When Nb2GaP (R-3m) is calculated with BLYP, the volume is 18.3 Å³/atom.

When CsNbO3 (#160) is calculated with HSE06, the volume is 15.4 Å³/atom. As measured, CsNbO3 (P21/c) has a volume of 18.67 Å³/atom (diffraction).

When Sc2CH2 (#164) is calculated with rMS-RPBEl, the volume is 11.1 Å³/atom.

When InZrF5 (#44) is calculated with PBEsol, the volume is 21.3 Å³/atom.

When VNi2Al (#225) is calculated with AM05, the volume is 11.8 Å³/atom.

When Cu3InAl2 (#123) is calculated with r2SCAN+rVV10, the volume is 14.2 Å³/atom.

When AuGa (#187) is calculated with PET-OMat-S (machine-learned potential), the volume is 19.9 Å³/atom. In the lab, AuGa (Pnma) shows a volume of 17.14 Å³/atom (diffraction).

When InGa3Al2As6 (#25) is calculated with r2SCAN, the volume is 23.7 Å³/atom.

When HfSnO4 (#65) is calculated with r2SCAN, the volume is 12.3 Å³/atom.

When ScAl3N4 (#38) (at 20 GPa) is calculated with PBEsol, the volume is 10.4 Å³/atom.

We ran r2SCAN+D3(BJ) on BS (Fmm2) and found that its volume is 13.7 Å³/atom.

When YRu2GeSi (#107) (+1% biaxial strain in the (001) plane) is calculated with PET-OMat-S (machine-learned potential), the volume is 17.5 Å³/atom.